Simulation summary

AlCu (P-6m2), (11-20) surface, 4.1 Å film by vdW-DF-cx → work function 4.14 eV
TaMoN2 (P-3m1) by PET-MAD-S 1.6 (machine-learned potential) → shear modulus (Hill average) 183.6 GPa, Young's modulus (Hill average) 454.7 GPa, elastic constant C11 459.1 GPa, elastic constant C12 171.2 GPa, elastic constant C13 198.6 GPa, elastic constant C33 568.5 GPa
C54 TiSi2 (Fddd), (010) surface, 10.2 Å film by PBEsol → surface energy 2.18 J/m²
InTe (P6₃/mmc, No. 194), 2D slab, 1-layer by HSE06@PBE → calculated band gap 2.22 eV [experiment: InTe (P63/mmc): band gap 2.1 eV (film, 1 layer, scanning tunnelling spectroscopy)]
CdFSbSr (P4/nmm, No. 129), (100) surface, 8.9-Å-thick slab by HSE06@PBE → electron affinity 2.30 eV
ordered Cr₆Cd₀.₅Hg₀.₅Ge (Fm-3, No. 202) by LAK → volume 13.2 Å³ per atom
ordered Mg₀.₅Zn₀.₅O (P-4m2, No. 115), N_O center, 1 out of 16 by PBE → net spin moment of the cell 1 μB, largest spin moment on one atom 0.478 μB
GePdTi (P-62m, No. 189) by PET-OMat-S (machine-learned potential) → volume 15.9 Å³ per atom [experiment: volume 15.52 Å³/atom (293 K, diffraction)]
AuMn₂NiSb₂ (R3m, No. 160), (11-20) surface, 4.3-Å-thick slab by PBE → work function 4.22 eV
NbSe₄W (P-6m2, No. 187), Sb_W center, 1 out of 4 by rVV10 → density of states within about 0.4 eV of the Fermi level 0.540 states/eV per atom
AlSb, (110) surface, 13.2-Å-thick slab by PBE → ionization potential 4.84 eV [experiment: ionisation energy 5.22 eV (single crystal, (110) face, 2e+17 carriers per cm³, 300 K, p-type, photoemission threshold)]
Sc₂Se₃ (Pnma, No. 62), (010) surface, 7.6-Å-thick slab by r2SCAN → electron affinity 4.57 eV
NbS₃Se₃Sn₂ (P3m1, No. 156) by PBE+D3(BJ) → lattice constant a 3.623 Å, lattice constant c 17.64 Å, density 5.494 g/cm³, mean distance to the nearest neighbour 2.602 Å, mean distance from Nb to its 6 nearest neighbours 2.629 Å
RhNiAs (P4/nmm), (100) surface, 3.6 Å film by r2SCAN → density of states within about 0.2 eV of the Fermi level 0.730 states/eV per atom
BiCo₄Sb₃Zr₄ (P-43m, No. 215), neutral Coᵢ center, 24-atom supercell, referenced to the pure elements by PBE → defect formation energy 1.71 eV
ordered Sn₀.₂₅Si₀.₇₅ (Pmma, No. 51), (100) surface, H-terminated 4.0 Å slab by PBEsol → distance between the film's outermost nuclei other than H 2.184 Å, shortest distance between two atoms other than H 2.342 Å
AsBaFZn (P4/nmm, No. 129), neutral V_Zn center, 32-atom supercell by PBEsol (remark: doubtful: the moment doesn't fit the electron count, so bands are partly filled on this k-mesh) → net spin moment of the cell 0.667 μB, largest spin moment on one atom 0.068 μB
InSbSe₃ (R3m, No. 160), 2D slab, 1-layer by r2SCAN+D3(BJ) → cleavage energy 0.32 J/m²
Ge₂Sn (P3m1, No. 156), neutral V_Sn center (site 2 of 2), Ge-rich limit, 24-atom supercell by PBE (remark: doubtful: it includes the strain energy of another functional's geometry) → defect formation energy 1.50 eV
ordered Sn₀.₇₅Si₀.₂₅O₂ (Cmmm, No. 65), neutral V_O center (next to 3 Sn), 24-atom supercell, referenced to the pure elements by WC → defect formation energy 3.88 eV
FeSc₃Te₂Zr₃ (Amm2, No. 38) by PBEsol → density of states within about 0.4 eV of the Fermi level 1.022 states/eV per atom
ordered Ga₀.₅In₀.₅As₀.₅Sb₀.₅ (R3m, No. 160), neutral V_In center, 28-atom supercell by PBEsol → net spin moment of the cell 0.947 μB, largest spin moment on one atom 0.454 μB
Sn2PbSiGe4 (Pm) by r2SCAN+rVV10 → density of states within about 0.4 eV of the Fermi level 0.087 states/eV per atom
L12 Fe₃Ni, neutral Bᵢ center, 32-atom supercell by PBEsol → largest shift of a host atom 0.182 Å
N₃Ti₂Zr (I4/mmm, No. 139) by r2SCAN → density of states within about 0.4 eV of the Fermi level 0.397 states/eV per atom
CoIr₃ (Pm-3m, No. 221) by PBE → energy of formation 0.06 eV per atom
CaO₆PbSnSr (Cm, No. 8) by LAK → mean electron mass 0.41 electron masses
AgAl₂Cu (Imm2, No. 44) by EAM (force field) (remark: doubtful: it relaxed to a cell whose proportions differ from the given one's by over 8%) → volume 15.8 Å³ per atom
GeSiTi (C2/c, No. 15), (001) surface, 4.3-Å-thick slab by PBEsol → density of states within about 0.2 eV of the Fermi level 0.790 states/eV per atom
In (I4/mmm, No. 139), (001) surface, 6.9-Å-thick slab by PBE → density of states within about 0.2 eV of the Fermi level 0.584 states/eV per atom
Co₂Cu (C2/m, No. 12), (001) surface, 11.3-Å-thick slab by PBE → net moment 1.13 μB per atom
CNb₂, (10-10)-oriented slab, ~8 Å thick, outermost Nb replaced by Ta by RPBE → density of states within about 0.2 eV of the Fermi level 0.928 states/eV per atom